## BaCaTc₂O₈ (P3̄m1, trigonal)
DFT-r2SCAN results
mean Bader basin volume (Ba): 24.9 Å³
mean Bader basin volume (Ca): 12.3 Å³
mean Bader basin volume (Tc): 12.3 Å³
mean Bader basin volume (O): 18.5 Å³

## VInCdF$_6$ (C2, no. 5)
r2SCAN+U results
energy above hull: 68 meV/atom
density: 4.17 g/cm³

## RuTmF$_7$ (P2$_1$/m, no. 11)
DFT-HSE06 results
remark: 4f levels left out
computed least direct gap: 2.63 eV

## K2BaPu2O7 (I4/mmm)
r2SCAN+U results
mean Bader basin volume (K): 20.8 Å³
mean Bader basin volume (Ba): 22.9 Å³
mean Bader basin volume (Pu): 14.6 Å³
mean Bader basin volume (O): 16.0 Å³

## Mo$_2$NCl$_7$ (P$\bar{1}$, no. 2)
r2SCAN+U+rVV10 results
volume: 25.7 Å³/atom
expt.: volume = 25.16 Å³/atom (diffraction)

## GaZr$_2$C (R$\bar{3}$m, no. 166)
DFT-r2SCAN results
shear modulus: 85.7 GPa
Young's modulus: 212 GPa
Poisson ratio: 0.24
density: 6.51 g/cm³
hydrostatic bulk modulus: 133 GPa
universal anisotropy index: 0.87

## NpSi$_3$ (Pm$\bar{3}$m, no. 221), 237Np nuclear gamma resonance (NGR) spectrum
DFT-r2SCAN results
isomer shift against NpAl2 (Np): -2 mm/s

## Zn$_6$RuMg$_2$ (C2/m, no. 12)
DFT-r2SCAN results
colour CIELAB (L*): 82
colour CIELAB (a*): 2
colour CIELAB (b*): -2
colour CIELAB (C*): 3

## Ta$_2$CuSe$_5$ (Cmcm, no. 63)
r2SCAN+rVV10 results
mean Bader basin volume (Cu): 12.4 Å³
mean Bader basin volume (Ta): 13.3 Å³
mean Bader basin volume (Se): 28.2 Å³

## SnPtDy (P$\bar{6}$2m, no. 189)
DFT-r2SCAN results
mean Bader basin volume (Dy): 16.3 Å³
mean Bader basin volume (Pt): 26.2 Å³
mean Bader basin volume (Sn): 21.9 Å³

## Np$_2$CeCa$_3$P$_6$ (C2/m, no. 12)
DFT-HSE06 results
computed least direct gap: 1.09 eV

## La2IrGa7 (P-4m2)
DFT-r2SCAN results
electrons per atom (filled shells, Ga 4s): 1.0
band centre from the Fermi level (filled shells, Ga 4s): -7.07 eV
electrons per atom (filled shells, Ga 4p): 2.1
band centre from the Fermi level (filled shells, Ga 4p): -3.65 eV

## CoNa₄Br₆ (Cc)
r2SCAN+U+rVV10 results
mean Bader basin volume (Na): 10.5 Å³
mean Bader basin volume (Co): 13.8 Å³
mean Bader basin volume (Br): 45.4 Å³

## TmPm$_2$Li$_3$Se$_6$ (C2/m, no. 12)
DFT-HSE06 results
remark: 4f levels left out
computed band gap: 2.25 eV

## Tm$_2$PrCs$_3$Se$_6$ (C2/m, no. 12)
r2SCAN+rVV10 results
mean electron effective mass: 0.48 m_e

## C$_{12}$H$_8$ClN$_3$OS (P$\bar{1}$, no. 2)
r2SCAN+rVV10 results
energy above hull: 325 meV/atom
cohesive energy: 5.12 eV/atom
density: 1.56 g/cm³

## Sn$_2$In$_3$Mg$_8$ (Cmmm, no. 65)
DFT-r2SCAN results
computed band gap: 0.00 eV

## Al$_4$InZn$_3$La$_2$ (P$\bar{4}$m2, no. 115)
DFT-r2SCAN results
unscreened plasma energy of free electrons: 3.78 eV
least unscreened plasma energy over polarisations: 2.90 eV
lowest plasmon: 13.04 eV
sunlight absorbed by an opaque piece: 40 %
daylight through a 10 nm film: 17 %
width of hyperbolic range: 0.00 eV

## Ga$_2$PtCo (P4/mmm, no. 123)
DFT-r2SCAN results
magnetisation: 0.22 T
spin polarisation at Fermi level: 9 %

## Ni$_9$FeCr$_2$ (P4/mmm, no. 123)
DFT-r2SCAN results
formation energy: -0.03 eV/atom

## ordered PdIn$_{0.5}$Ga$_{0.5}$ (P4/mmm, no. 123)
DFT-r2SCAN results
unscreened plasma energy of free electrons: 7.35 eV
least unscreened plasma energy over polarisations: 6.83 eV
lowest plasmon: 12.53 eV
plasmonic quality −ε1/ε2 at 633 nm: 0.28
sunlight absorbed by an opaque piece: 33 %
daylight through a 10 nm film: 35 %

## strontium fluorapatite (Sr$_5$(PO$_4$)$_3$F)
DFT-r2SCAN results
mean Bader charge (Sr): 1.69 e
mean Bader charge (P): 3.86 e
mean Bader charge (O): -1.60 e
mean Bader charge (F): -0.86 e

## MnCu14Au (Amm2)
DFT-r2SCAN results
sizes of spin moments (with spin-orbit coupling, Mn): 3.94 μB

## Pd$_3$NiTiZr$_2$As$_4$ (Pm, no. 6)
DFT-r2SCAN results
electrons per atom (filled shells, Zr 4d): 3.1
band centre from the Fermi level (filled shells, Zr 4d): -2.98 eV
electrons per atom (filled shells, Ti 3d): 2.9
band centre from the Fermi level (filled shells, Ti 3d): -2.20 eV
electrons per atom (filled shells, Ni 3d): 8.9
band centre from the Fermi level (filled shells, Ni 3d): -2.05 eV